Calculated properties

We ran r2SCAN+rVV10 on Al1 K1 Sb4 (space group Pnma) and found that its incompressibility is 26 GPa. We ran PBEsol on Pt6 Sn1 Ti1 (space group P4/mmm) and found that its incompressibility is 245 GPa. When Hf4C3 (space group R-3m) (no spin) is calculated with r²SCAN, the incompressibility is 187 GPa. In experiments on Al1 H3 (R-3c), the bulk modulus is 40 GPa. When Al1 H3 (space group R-3c) is calculated with r²SCAN, the incompressibility is 38 GPa. We ran r²SCAN on Ba2 Cd2 O12 Tl1 V3 (space group I4_1/acd) and found that its incompressibility is 88 GPa. When Zr3Al2SiC5 (space group P63mc) is calculated with r2SCAN+rVV10, the incompressibility is 196 GPa. When CoRu3 (space group P-6m2) is calculated with r²SCAN, the incompressibility is 291 GPa. We ran r2SCAN+U on SmCu3Al4O12 (space group Im-3) and found that its incompressibility is 231 GPa. When Ba1 Mg2 P4 Sr1 Zn2 (space group P2_1/m) is calculated with r2SCAN+rVV10, the incompressibility is 64 GPa. We ran r²SCAN on Al12 Os4 Pr3 (space group P6_3/mmc) and found that its incompressibility is 134 GPa. When Li2Ca3NiO6 (space group C2/m) is calculated with r²SCAN, the incompressibility is 108 GPa. As measured, CuInSe2 (I-42d) has a bulk modulus of 72 GPa (X-ray diffraction in a diamond anvil cell). When CuInSe2 (space group P-4m2) is calculated with r²SCAN, the incompressibility is 62 GPa. We ran r²SCAN on O16 Se7 Sr2 (space group P1) and found that its incompressibility is 13 GPa. When Sr2ZnSbO6 (space group Fm-3m) is calculated with r²SCAN, the incompressibility is 126 GPa. We ran r²SCAN on Li2CuSb (space group F-43m) and found that its incompressibility is 57 GPa. When Ir1 Sn2 (space group Fm-3m) is calculated with r²SCAN, the incompressibility is 129 GPa. We ran r²SCAN on C2 Se1 Ti3 (space group P6_3/mmc) and found that its incompressibility is 195 GPa. We ran r2SCAN+rVV10 on Ag1 Cs2 Se4 V1 (space group Ibam) and found that its incompressibility is 19 GPa. We ran r²SCAN on B2 O6 Sc1 Y1 (space group R-3) and found that its incompressibility is 161 GPa. When AgHg2InS4 (space group I-42m) is calculated with r2SCAN+rVV10, the incompressibility is 62 GPa. When Os4 Ru4 Sn3 Ta4 Ti3 W12 (space group Cmmm) is calculated with r²SCAN, the incompressibility is 272 GPa. We ran r²SCAN on Mg2InN (space group P63/mmc) and found that its incompressibility is 66 GPa. We ran r²SCAN on Ra1 S1 (space group Fm-3m) and found that its incompressibility is 41 GPa. We ran r²SCAN on Y5Ga2Pb13 (space group P2/m) and found that its incompressibility is 55 GPa. When Al2Sn2O7 (space group Fd-3m) is calculated with r²SCAN, the incompressibility is 227 GPa. When BaCeAs2 (space group R-3m) is calculated with r2SCAN+rVV10, the incompressibility is 58 GPa. We ran r2SCAN+U on Cs1 Cu3 O2 (space group P-3m1) and found that its incompressibility is 22 GPa. When Ca2Y6BiSe7 (space group Fm-3m) is calculated with r²SCAN, the incompressibility is 71 GPa. We ran r2SCAN+rVV10 on O4 Sn2 Ti1 (space group Pbam) and found that its incompressibility is 68 GPa. We ran r2SCAN+U on Ba1 La1 Nb1 Ni1 O6 (space group P2_1/m) and found that its incompressibility is 133 GPa. We ran PBEsol on Ta4GeSi7 (space group C2) and found that its incompressibility is 181 GPa. When DyCu2Si2 (space group I4/mmm) is calculated with r²SCAN, the incompressibility is 127 GPa.